Simulation summary

When zincblende Al0.67Sc0.33N containing substitutional Ti (4.17 at.%, cation basis) and C (4.17 at.%, anion basis) (unstressed, disorder represented by a single Al30Sc16Ti2C2N46 quasirandom cell) is calculated with DFT-LDA (remark: not checked against measurements), the lattice parameter a is 4.511 Å. When polar orthorhombic (Pca21) HfO2 with La on 6.25% of the cation sites and compensating vacancies on 1.56% of the O sites ((111) film, in-plane biaxial strain 0%, a single quasi-random Hf30La2O63 configuration) is calculated with r2SCAN meta-GGA (remark: not checked against measurements), the lattice parameter a is 5.277 Å, the b is 5.059 Å and the lattice constant c is 5.111 Å. We ran DFT-LDA on Hf-substituted anatase TiO2 (3 Hf on Ti sites per 8 formula units) (P2, one SQS, σij = 0, ideal anatase frame with a ≤ b) (remark: not checked against measurements) and found that its lattice parameter a is 3.817 Å, its lattice constant b is 3.817 Å, its lattice parameter c is 9.909 Å, its cell volume divided by the number of formula units is 36.08 Å3 and its maximum absolute deviation of the lattice angles α, β, γ from 90° is 0.1 deg. When CaRh3B2 in P6/mmm is calculated with r2SCAN meta-GGA, the lattice parameter a is 5.561 Å and the lattice parameter c is 2.914 Å. Experimentally, it has a = 5.551, c = 2.919 Å (diffraction). When cubic Laves phase YPt2 is calculated with r2SCAN meta-GGA, the lattice parameter a is 7.647 Å. Experiment gives it a = 7.607 Å (diffraction). We ran HSE06 hybrid DFT on wurtzite AlN alloyed with Sr and Ge at 12.5% and 12.5% of the cation sites, respectively (unstressed, disorder represented by a single Al36Sr6Ge6N48 quasirandom cell) (remark: not checked against measurements) and found that its lattice parameter a is 3.212 Å and its lattice constant c is 5.147 Å. When RuAl6 in Cmcm (cell setting with b < a < c) is calculated with r2SCAN meta-GGA, the lattice parameter a is 7.466 Å, the lattice constant b is 6.517 Å and the lattice parameter c is 8.935 Å. In the lab, it shows a = 7.485, b = 6.557, c = 8.971 Å (295 K, powder X-ray diffraction, on the paper's own axes). When AlN in the flat-layer P6_3/mmc-type hexagonal structure (planarity imposed), 33.3% of cation sites occupied by Gd (unstressed, disorder represented by a single Al32Gd16N48 quasirandom cell) is calculated with r2SCAN+rVV10 (remark: not checked against measurements), the lattice parameter a is 3.528 Å and the lattice constant c is 4.664 Å. We ran DFT-LDA on wurtzite AlN with 8.33% Sc on the cation sublattice ((0001) film, in-plane biaxial strain +1%, a single quasi-random Al44Sc4N48 configuration) (remark: not checked against measurements) and found that its lattice parameter a is 3.157 Å and its lattice constant c is 4.911 Å. When wurtzite ZnO with 25% Cd on the cation sublattice ((0001) film, in-plane biaxial strain -2%, a single quasi-random Zn36Cd12O48 configuration) is calculated with r2SCAN meta-GGA (remark: not checked against measurements), the lattice parameter a is 3.264 Å and the lattice constant c is 5.442 Å. When wurtzite AlN with 33.3% Nd on the cation sublattice (unstressed, disorder represented by a single Al32Nd16N48 quasirandom cell) is calculated with r2SCAN meta-GGA (remark: not checked against measurements), the lattice parameter a is 3.373 Å and the lattice constant c is 5.345 Å. When anatase TiO2 with 1 Si for Ti in 8 formula units ((101) film at -2% biaxial strain, space group Cm, the ideal anatase cell's axes) is calculated with DFT (PBEsol) (remark: not checked against measurements), the lattice parameter a is 3.766 Å, the lattice constant b is 3.654 Å, the lattice parameter c is 9.417 Å, the cell volume divided by the number of formula units is 32.37 Å3 and the maximum absolute deviation of the lattice angles α, β, γ from 90° is 2.5 deg. When Nb,N-codoped polar orthorhombic Hf0.5Zr0.5O2 (Pca2₁) with Nb on 12.5% of cation sites and N on 6.25% of anion sites (unstressed, disorder represented by a single Hf14Zr14Nb4O60N4 quasirandom cell) is calculated with r2SCAN meta-GGA (remark: not checked against measurements), the lattice parameter a is 5.259 Å, the b is 5.030 Å and the lattice constant c is 5.071 Å. We ran r2SCAN meta-GGA on Heusler LaAg2In (remark: the lattice has imaginary phonons at 295 K in one or more functionals) and found that its lattice parameter a is 7.203 Å. When LaAg2In (Fm-3m) is measured, a = 7.156 Å (diffraction). When rutile TiO2 with 1 Ti replaced by Mg and 1 oxygen vacancy in a supercell of 8 formula units (lowest-energy config. found, film: (110), biaxial strain: +2%, SG P1, axes: ideal rutile with a ≤ b) is calculated with DFT-LDA (remark: not checked against measurements; for one orientation of the dopants), the lattice parameter a is 4.576 Å, the lattice constant b is 4.591 Å, the lattice parameter c is 3.011 Å, the cell volume divided by the number of formula units is 31.63 Å3 and the maximum absolute deviation of the lattice angles α, β, γ from 90° is 0.3 deg. When cerium-doped ZrO2 in the polar Pca2_1 phase, Ce on 6.25% of cation sites (unstressed, disorder represented by a single Zr30Ce2O64 quasirandom cell) is calculated with DFT-LDA, the lattice parameter a is 5.229 Å, the b is 5.043 Å and the lattice constant c is 5.059 Å. We ran DFT (PBEsol) on zinc blende GaN with Gd on 50% of the cation sites (stress-free, one quasi-random Ga24Gd24N48 cell) (remark: not checked against measurements) and found that its lattice parameter a is 4.888 Å. When hafnium-doped wurtzite AlN (6.25% of the cation sites) with 2.08% compensating cation vacancies ((0001) film, in-plane biaxial strain -2%, a single quasi-random Al44Hf3N48 configuration) is calculated with r2SCAN+rVV10 (remark: not checked against measurements), the lattice parameter a is 3.076 Å and the lattice constant c is 5.058 Å. We ran DFT (PBEsol) on AuAl2 in Fm-3m (fluorite-type structure) and found that its lattice parameter a is 6.003 Å. Experimentally, AuAl2 (Fm-3m) has a = 5.997 Å (293 K, specimen composition Al1.95Au, X-ray diffraction). We ran r2SCAN meta-GGA on Li3Ga2 in R-3m and found that its a (hexagonal axes) is 4.325 Å and its c-axis length of the hexagonal unit cell is 13.789 Å. When zb-GaN:Y with Y on 50% of cation sites (unstressed, disorder represented by a single Ga24Y24N48 quasirandom cell) is calculated with DFT (PBEsol) (remark: not checked against measurements), the lattice parameter a is 4.858 Å. We ran DFT (PBEsol) on zb-ZnO:Sr with Sr on 25% of cation sites (unstressed, disorder represented by a single Zn36Sr12O48 quasirandom cell) (remark: not checked against measurements) and found that its lattice parameter a is 4.752 Å. We ran DFT-LDA on rock-salt GaN doped with 8.33 at.% Er (cation basis) (unstressed, disorder represented by a single Ga44Er4N48 quasirandom cell) (remark: not checked against measurements) and found that its lattice parameter a is 4.246 Å. We ran DFT-LDA on a NaCl-type SrO–BaO superlattice with (110) orientation (2 and 1 cation planes in turn, stress-free, space group Immm, pseudocubic axes a ≤ b) (remark: not checked against measurements) and found that its lattice parameter a is 5.194 Å, its lattice constant b is 5.194 Å, its lattice parameter c is 5.206 Å, its cell volume divided by the number of formula units is 35.11 Å3 and its maximum absolute deviation of the lattice angles α, β, γ from 90° is 0.5 deg. We ran RPBE on YRu2Si2 in I4/mmm and found that its lattice parameter a is 4.2009 Å and its lattice parameter c is 9.6577 Å. Experiment gives YRu2Si2 (I4/mmm) a = 4.158, c = 9.546 Å (ThCr2Si2-type body-centered tetragonal, quoted experimental structure). When rock salt Zn0.67Mg0.33O with Sn on 2.08% of the cation sites and compensating vacancies on 2.08% of the cation sites (stress-free, one quasi-random Zn30Mg16SnO48 cell) is calculated with DFT (PBEsol) (remark: not checked against measurements), the lattice parameter a is 4.256 Å. When wurtzite Al0.67Sc0.33N with Zn on 2.08% of the cation sites and O on 2.08% of the anion sites (unstressed, disorder represented by a single Al31Sc16ZnN47O quasirandom cell) is calculated with r2SCAN+rVV10 (remark: not checked against measurements), the lattice parameter a is 3.267 Å and the lattice constant c is 4.979 Å. When co-substituted layered hexagonal GaN (no buckling allowed) with Mg at a cation fraction of 8.33% and O at an anion fraction of 8.33% (unstressed, disorder represented by a single Ga44Mg4N44O4 quasirandom cell) is calculated with DFT (PBEsol) (remark: not checked against measurements), the lattice parameter a is 3.328 Å and the lattice constant c is 4.664 Å. When wurtzite ZnO with 8.33% Be on the cation sublattice ((0001) film, in-plane biaxial strain +2%, a single quasi-random Zn44Be4O48 configuration) is calculated with r2SCAN+rVV10 (remark: not checked against measurements), the lattice parameter a is 3.242 Å and the lattice constant c is 5.016 Å. We ran DFT-LDA on the perovskite modification of LaAlO3 ((111) film at 0% biaxial strain, space group Imma, pseudocubic axes a ≤ b ≤ c) (remark: not checked against measurements) and found that its lattice parameter a is 3.740 Å, its lattice constant b is 3.754 Å, its lattice parameter c is 3.755 Å, its cell volume divided by the number of formula units is 52.72 Å3, its average cation–anion–cation bond angle between linked octahedra is 169.4 deg and its maximum absolute deviation of the lattice angles α, β, γ from 90° is 0.2 deg. When a random zinc-blende GaAs0.917Bi0.083 alloy is calculated with r2SCAN meta-GGA, the lattice parameter a is 5.723 Å, the As-Ga bond length (average) is 2.463 Å and the Bi-Ga bond length (average) is 2.657 Å. When polar orthorhombic (Pca21) ZrO2 with Gd on 6.25% of the cation sites and compensating vacancies on 1.56% of the O sites ((111) film, in-plane biaxial strain +2%, a single quasi-random Zr30Gd2O63 configuration) is calculated with r2SCAN meta-GGA (remark: not checked against measurements), the lattice parameter a is 5.334 Å, the b is 5.140 Å and the lattice constant c is 5.174 Å.